At the PW91 level, B2 AuZn (Pm-3m) (remark: doubtful) shows a mean carrier speed at the Fermi energy of 14.93 10⁵ m/s.
At the DFT-r2SCAN level, CoAl3 intermetallic (P4/mmm) (remark: doubtful) shows a mean carrier speed at the Fermi energy of 6.142 10⁵ m/s.
At the DFT-r2SCAN level, Ge1 Si1 Ti2 (C2/m) (under biaxial strain of +2% in the (001) plane, other dimensions fixed) (remark: doubtful) shows a mean carrier speed at the Fermi energy of 3.748 10⁵ m/s.
At the DFT-PBEsol level, FeCo2Pt intermetallic (P-6m2) shows a mean carrier speed at the Fermi energy of 2.625 10⁵ m/s, a near-EF spin polarization of -64.92 %, a largest on-site spin moment of 2.483 μB, a direction-averaged Drude plasma frequency of 5.348 eV, an unscreened plasma energy in the basal plane of 5.850 eV and a Drude ħω_p (c-axis component) of 4.166 eV.
Experimentally, TiCo2Sn (Fm-3m) has an ordered moment of 1.03 μB (for Co, Moment per Co). At the DFT-r2SCAN level, full-Heusler TiCo2Sn shows a mean carrier speed at the Fermi energy of 4.506 10⁵ m/s and a largest on-site spin moment of 1.236 μB.
According to DFT-PBEsol, MoAg intermetallic (Cmmm) (remark: doubtful) has a mean carrier speed at the Fermi energy of 5.059 10⁵ m/s.
According to DFT-PBEsol, hcp Cd (P63/mmc) (-3% biaxial strain in the (10-10) plane) (remark: doubtful) has a mean carrier speed at the Fermi energy of 12.98 10⁵ m/s and a strain energy Es of 15.44 meV per atom.
At the DFT-PBE level, 4H-Au (remark: doubtful) shows a mean carrier speed at the Fermi energy of 13.08 10⁵ m/s.